We ran rVV10 on SiSe2 (space group Ibam) (at 2 GPa) and found that its lowest ω_opt(Γ) (< 0 if imaginary) is 72.30 cm^-1.
We ran MACE-MPA-0 (machine-learned potential) on CoMn (space group Pm-3m, No. 221) and found that its V/N is 11.9 Å3/atom.
When L21 FeCo2Ge (+1.2% strain applied along the [110] axis) is calculated with DFT-r2SCAN, the total magnetic moment per atom is 1.50 μB/atom. When unstrained FeCo2Ge (full-Heusler, Fm-3m) is measured, the saturation moment per atom is 1.435 μB.
When SnGe2SiSe8 (space group P-4, No. 81) is calculated with HISS, the theoretical Eg^dir is 3.099 eV and the directional harmonic mean hole mass ⟨1/mh*⟩⁻¹ is 0.540 mₑ.